First-principles data

Crystal; Symmetry; Case; Theory; Remark; Result; expt.
LiInS2 (lithium thioindate); #166; -; PBEsol; -; "shear modulus (Hill average) 35.97 GPa; Young's modulus (Hill average) 88.27 GPa; elastic constant C11 125.6 GPa; elastic constant C12 35.86 GPa; elastic constant C13 24.07 GPa"; -
cubic CaZrF6; Fm-3m; +0.8% biaxial strain in the (001) plane; AM05; -; volume 19 Å³ per atom; -
Cd2Zn3STe4; R3m; -; PBEsol; without LO-TO splitting; highest zone-center phonon frequency 303 cm⁻¹; -
TiTaSi; #129; -; PBEsol; -; formation energy -0.6 eV per atom; -
CrGe2; #180; -; PBEsol+DMFT; -; calculated band gap 0.0 eV; -
Ga2SeTe2; #9; -0.5% equibiaxial strain in (010); evGW0@r²SCAN; -; calculated smallest direct gap 2.281 eV; unstrained Ga2SeTe2 (defect zincblende with ordered vacancy planes, F-43m): band gap 1.22 eV (optical transmission and reflectance)
Heusler TiCu2In; -; -; r2SCAN; -; calculated band gap 0.0 eV; -
RbTl2NbSe4; I-42m; -; HSE06; -; "lattice constant a 7.975 Å; lattice constant c 8.481 Å; density 5.559 g/cm³; mean distance to the nearest neighbour 2.747 Å; shortest distance from Rb to its first shell of neighbours 3.541 Å; longest distance from Rb to its first shell of neighbours 4.241 Å"; -